DFT results

According to r²SCAN, BeHgMg$_{2}$Te$_{6}$Zn$_{2}$ (C2) (applied [100]–[010] shear of +4.5%) has a lowest optical phonon at the zone centre (negative if imaginary) of 34.97 cm⁻¹, a mean electronic relative permittivity of 7.268 and a long-wavelength refractive index (mean over directions) of 2.696.

According to r²SCAN, Ba$_{2}$CaSSe$_{3}$Sn (Pm) has a highest zone-centre vibration of the computed cell of 196.2 cm⁻¹ and an energy of mixing from Ba2CaSnSe4 and Ba2CaSnS4 in the P2/m structure of 2.634 meV/atom.

At the PET-MAD-S 1.6 (machine-learned potential) level, C54 TiGe2 (Fddd) shows a lowest optical phonon at the zone centre (negative if imaginary) of 76.59 cm⁻¹.

At the HSE level, MgPt$_{4}$Y (F$\bar{4}$3m) shows a volume of 17.8 Å³ per atom.

According to rVV10, Pt$_{2}$S$_{6}$Ti (C2/m) has a hole mass (harmonic mean over directions) of 1.060 m_e.

According to GGA-PBEsol, α-PbO2-type GeO$_{2}$ has a volume of 9.2 Å³ per atom. Measurements on GeO2 (P42/mnm) find a volume of 9.21 Å³/atom (diffraction).

According to N12, Ba$_{2}$CaTe$_{3}$ (P$\bar{3}$m1) has an elastic Debye temperature of 186.1 K.

At the LDA+SOC level, PdTe2 (P-3m1) (+2% uniaxial strain along [11-20], other dimensions held) shows a density of states within about 0.2 eV of the Fermi level of 0.514 states/eV per atom and a mean Fermi velocity of 5.713 10⁵ m/s.

According to r²SCAN, MgLi5 (P-62m) has a formation energy of -0.02 eV per atom.

According to PBEsol+SOC, MoSi$_{6}$Zr$_{2}$ (C222) has a density of states within about 0.2 eV of the Fermi level of 0.260 states/eV per atom.

At the HISS+SOC level, IrCu3 (P-6m2) (remark: doubtful) shows a mean Fermi velocity of 6.478 10⁵ m/s.

According to HSE, NiAs-type BiPt has a calculated band gap of 0.00 eV. Experimentally, it has a band gap of 0 eV (B8_1, a metal, no gap).

At the evGW@r²SCAN level, BiSSbSe$_{2}$ (P3m1) (using the InSbSSe$_{2}$ cell parameters) shows a calculated smallest direct gap of 0.328 eV.

At the GGA-PBEsol level, Cu2Ga2Te3S (C2) shows a mean electron effective mass of 0.06 electron masses.

According to HSE, AuCdRhZn$_{3}$ (I4/mmm) has a density of states within about 0.4 eV of the Fermi level of 0.221 states/eV per atom and an energy of mixing from RhAu2Zn3 and RhCd2Zn3 in the P4/mmm structure of -23.63 meV/atom.

At the MS1 level, NaO3 (P21) shows a density of states within about 0.2 eV of the Fermi level of 1.154 states/eV per atom.

At the r²SCAN level, Nb$_{2}$PtZr (P4$_{2}$/mmc) shows a resistivity from phonons at 300 K (in the basal plane) of 54.28 μΩ cm, a resistivity from phonons at 300 K (along c) of 24.94 μΩ cm, an electron-phonon coupling constant λ of 0.397 and an electrons' mean free path at 300 K of 5.055 nm.

At the AM05 level, O$_{3}$RhSr (Imma) shows a density of states within about 0.2 eV of the Fermi level of 0.783 states/eV per atom, a spin polarisation near the Fermi level of -26.23 % and a largest spin moment on one atom of 0.464 μB.

According to GAM, ordered Hg$_{0.75}$Zn$_{0.25}$Se (I$\bar{4}$2m) has a formation energy of -0.18 eV per atom.

According to GGA-PBEsol, La$_{2}$S$_{3}$Se$_{2}$TeTl$_{3}$Y (P1) has a bulk modulus of 39 GPa.

At the r²SCAN level, CaLuS2 (P4/mmm) shows a density of 5.590 g/cm³, a mean distance to the nearest neighbour of 2.747 Å, a lattice constant a of 3.885 Å, a lattice constant c of 5.494 Å and a mean distance from the Lu site to its 6 nearest neighbours of 2.747 Å.

At the PET-OMAD-S (machine-learned potential) level, H$_{6}$LiNa$_{2}$Rh (Fm$\bar{3}$m) shows a shear modulus (Hill average) of 32.95 GPa, a Young's modulus (Hill average) of 77.81 GPa, an elastic constant C11 of 78.54 GPa, an elastic constant C12 of 21.70 GPa, an elastic constant C44 of 36.37 GPa and a Poisson's ratio (Hill average) of 0.181.

According to HSE, CSi (P3m1) (-3% axial strain in the [11$\bar{2}$0] direction) has a lattice constant a of 3.065 Å, a lattice constant c of 12.60 Å, a density of 3.310 g/cm³, a mean distance to the nearest neighbour of 1.859 Å, a shortest distance from C to its first shell of neighbours of 1.858 Å and a longest distance from C to its first shell of neighbours of 1.887 Å. Measurements on unstrained CSi (phase not stated) find a density of 3.17 g/cm³ (298 K, synthetic).

At the PBEsol+DMFT level, C$_{2}$CoN$_{2}$S$_{2}$ (C2/m) (pressurized to 1.5 GPa) shows a largest lasting moment of a d shell in the paramagnet of 2.760 μB and a largest instantaneous moment of a d shell of 2.820 μB.

According to r²SCAN, AlCaCu (P$\bar{6}$m2) has a resistivity times mean free path, ρλ (in the basal plane) of 9.216 10⁻¹⁶ Ω m², a resistivity times mean free path, ρλ (along c) of 11.44 10⁻¹⁶ Ω m² and an energy relative to the P-62m structure of 54.73 meV/atom.

According to PBEsol+D3(BJ), AgMgSn$_{2}$Sr (I$\bar{4}$m2) has a formation energy of -0.50 eV per atom.

At the r²SCAN level, GaGe$_{2}$SrZn (I$\bar{4}$m2) shows a lowest optical phonon at the zone centre (negative if imaginary) of 66.36 cm⁻¹.

At the r²SCAN level, Ir$_{5}$Nb$_{3}$ (Amm2) (remark: without LO-TO splitting) shows a highest zone-center phonon frequency of 272 cm⁻¹.

According to DFT-LDA, Na$_{2}$Rb$_{2}$SeTe (P4mm) (remark: doubtful) has a hole mass (harmonic mean over directions) of 0.926 m_e.

According to r²SCAN0, RbMgBiBr6 (P312) has a calculated band gap of 5.31 eV.

According to PET-OMat-S+D3(BJ) (machine-learned potential), Br$_{3}$HgLi (C2/m) (remark: without LO-TO splitting) has a highest zone-center phonon frequency of 275 cm⁻¹.

At the DD-r²SCANH+SOC level, Sn6SiO8 (F-43m) (+3.38% shear strain between [110] and [001]) shows a calculated smallest direct gap of 3.316 eV.